First-principles data

1. ordered Hg0.5Cd0.5Te0.5Se0.5 [R3m]: r2SCAN+rVV10 bulk modulus 48 GPa
2. Hf5Sn3 [P63/mcm]: DFT-r2SCAN elongation of the equilibrium shape 1, flatness of the equilibrium shape 1.04, share of the equilibrium shape on its main form of face 34.5 %, mean surface energy of the equilibrium shape 1.62 J/m², formation energy of a 5 nm particle -0.160 eV per atom, sphericity of the equilibrium shape 0.97
3. double perovskite calcium magnesium tungstate: DFT-r2SCAN volume 12 Å³ per atom [measured: volume = 11.60 Å³/atom (293 K, diffraction)]
4. ordered Ta3W0.875Mo0.125 [Fm-3m]: DFT-r2SCAN computed band gap 0.0 eV
5. SrGa2Te4 [Cccm]: DFT-r2SCAN net magnetic moment 0.0 μB per atom
6. BaGeTeO6 [P-6c2]: DFT-HSE06 computed least direct gap 5.30 eV
7. LiBi3Si2O9 [P21/c]: DFT-r2SCAN formation energy -2.1 eV per atom
8. Zn5TeSe4 [I-4m2]: DFT-HSE06 computed least direct gap 2.13 eV, computed band gap with spin-orbit coupling 1.89 eV
9. TiNb3O6 [R-3]: r2SCAN, for its lowest face surface energy 0.92 J/m², ionisation energy of the face 4.63 eV
10. Lu7Y8CoO16(O2)8(012) slab [Cm]: DFT-r2SCAN surface energy 1.0 J/m²
11. silicon dicarbodiimide [Pn-3m], hydrogen at an interstitial site (H_i): r2SCAN, against HSE06's band edges defect's donor level, below the conduction-band bottom 3.04 eV, defect's deepest level, from the nearer band edge 2.63 eV, defect's acceptor level, above the valence-band top 2.63 eV, formation energy of interstitial H⁺ at the valence-band top -0.63 eV
12. InGa5N6 [P3m1]: DFT-r2SCAN electronic permittivity by r2SCAN 5.79